Simulation summary

With mBJ, we obtain for potassium scandium sulfide (KScS₂) in P-3m1 a reciprocal of the direction-averaged inverse hole effective mass of 0.670 m_0.
With HSEsol+SOC, we obtain for YRu in Pm-3m a calculated bandgap of 0.00 eV.
With hybrid DFT (HSE06), we obtain for TaNbAs2 in Pc a calculated bandgap of 0.00 eV.
Calculations on CaLa₂Zn₃ intermetallic in P4/mmm with HISS yield a volume of 26.8 A^3/atom.
Calculations on ordered Nb₀.₂Ta₀.₈ in I4/mmm with hybrid DFT (HSE06) yield a calculated bandgap of 0.00 eV.
With PET-OMAD-S (machine-learned potential), we obtain for famatinite-type In₀.₇₅Ga₀.₂₅As in I-42m a Voigt–Reuss–Hill shear modulus of 26.53 GPa, an E_VRH of 68.61 GPa, a stiffness matrix element C11 of 78.43 GPa, a stiffness matrix element C12 of 44.06 GPa, a stiffness matrix element C13 of 43.53 GPa and a stiffness matrix element C33 of 77.78 GPa.
Calculations on NaBa2SbO in P4/mmm with DFT (r2SCAN) yield a volume of 28.7 A^3/atom.
Calculations on BiAsO₄ in I4₁/a with DFT (LDA) yield a calculated bandgap of 2.99 eV.
With DFT-PBEsol, we obtain for Al₂S₂Se in Imm2 a softest optical mode frequency at q = 0 (negative if unstable) of 51.10 cm^-1.
With r²SCAN+rVV10, we obtain for NiCuAl₂ intermetallic in P-6m2 a heat of formation of -0.30 eV/atom.
With DFT (r2SCAN), we obtain for tetragonal SrCuO₂ (+2.4% uniaxial strain along [110]) an electronic density of states near the Fermi level (within about 0.2 eV) of 0.179 states/eV per atom, an average Fermi velocity of 6.772 10⁵ m/s, an orientationally averaged unscreened plasma frequency of 4.083 eV, an orientation-averaged ρλ product of 20.59 10⁻¹⁶ Ω m², a strain energy Es of 6.154 meV/atom and a uniaxial tensile stress (negative in compression) of 6.247 GPa.
With DFT (r2SCAN), we obtain for Ge6S2SeTe3 in C2/m a calculated bandgap of 0.28 eV.
Calculations on SrPt3Si2 in P6/mmm with PET-MAD-S 1.6 (machine-learned potential) yield a heat of formation of -0.93 eV/atom.
With DFT-PBEsol, we obtain for Mn3Pt in Pm-3m a lattice parameter along the a axis of 3.593 Å, a D_calc of 12.88 g/cm^3, an avg. NN distance rNN of 2.541 Å and a mean nearest-neighbour (NN) distance of manganese for a coordination number of 12 of 2.541 Å.
With SCAN, we obtain for Fe2AlSi in P4/mmm (-3.6% biaxial strain in the (100) plane) an electronic density of states near the Fermi level (within about 0.2 eV) of 0.672 states/eV per atom, an average Fermi velocity of 3.244 10⁵ m/s, a strain energy Es of 51.54 meV/atom and a mean in-plane stress (negative in compression) of -21.50 GPa.
With r²SCAN+rVV10, we obtain for Ti₄GaC₂S in P-6m2 a volume of 13.0 A^3/atom.
With DFT (r2SCAN), we obtain for ordered Cd₀.₂Hg₀.₂Zn₀.₆S in R3m a lattice parameter along the a axis of 3.933 Å, a unit-cell parameter c of 49.00 Å, a D_calc of 5.080 g/cm^3 and an avg. NN distance rNN of 2.373 Å.
With DFT (LDA), we obtain for Ag₂Pd₂Ni intermetallic in P2/m a magnetic moment of 0.12 μB/atom.
With M06, we obtain for Sc₂S₂Se in Immm a calculated bandgap of 2.92 eV.
Calculations on barium palladium phosphide (BaPdP) in P-6m2 with AM05 yield a volume of 23.7 A^3/atom.
With DFT (r2SCAN), we obtain for Ba₂AgGa intermetallic in R3m a heat of formation of -0.34 eV/atom.
With PBEsol+D3, we obtain for AuGe₂SiP₄ in Fmm2 (remark: doubtful: the cell's symmetry or starting geometry may have kept it from a lower structure) an electronic density of states near the Fermi level (within about 0.2 eV) of 0.321 states/eV per atom.
With rev-vdW-DF2, we obtain for lanthanum indium selenide (LaInSe₃) in P2₁/m an effective mass of electrons of 0.80 m_0.
With SCAN+rVV10, we obtain for Cd₃PbS₃Te in P3m1 a reciprocal of the direction-averaged inverse hole effective mass of 0.356 m_0.
Calculations on Zr₄FeNi intermetallic in P4/mmm with DFT-PBEsol yield a calculated bandgap of 0.00 eV.
With rVV10, we obtain for Lu3H3I2ClBr3 in Cm (remark: doubtful) an effective mass of electrons of 0.74 m_0.
Calculations on pyrite-type CoPS with HSEsol yield a volume of 12.7 A^3/atom.
Calculations on ordered YScSe₁.₅S₀.₅ in Pm with hybrid DFT (HSE06) yield a volume of 21.3 A^3/atom.
With DFT (r2SCAN), we obtain for Ag₃Al intermetallic in R-3m a phonon contribution to the basal-plane electrical resistivity at 300 K of 5.473 micro-ohm cm, a c-axis electron-phonon resistivity at 300 K of 5.012 micro-ohm cm, an electron-phonon coupling parameter of 0.273 and an electron mean free path at 300 K of 23.44 nm. When Ag3Al (P4332) is measured, the resistivity is 36.4 μΩ cm (298 K, printed as conductivity) and the resistivity is 36.4 μΩ cm (298 K).
Calculations on lanthanum indium selenide (LaInSe₂) in P2₁ with PET-MAD-S 1.6 (machine-learned potential) yield a heat of formation of -1.54 eV/atom.
Calculations on ordered Hf₀.₅Zr₁.₅GeN in P3m1 with MACE-MPA-0 (machine-learned potential) yield a stiffness matrix element C44 of 98.19 GPa, a ν (Hill average) of 0.311, a longitudinal wave speed cL in a polycrystal of 5.575 km/s, a polycrystalline transverse sound velocity of 2.922 km/s and a θD from elastic constants of 388.0 K.
Calculations on BaMgC₂O₆ in R-3 with hybrid DFT (HSE06) yield a heat of formation of -2.27 eV/atom. As measured, BaMgC2O6 (R-3c) has a formation enthalpy of -2351 kJ/mol (298.15 K, temperature dependence of the solubility product).